1. CsSbS2 [#14]: r2SCAN+rVV10 V/N 32.2 Å3/atom [expt.: volume = 32.64 Å³/atom (diffraction)]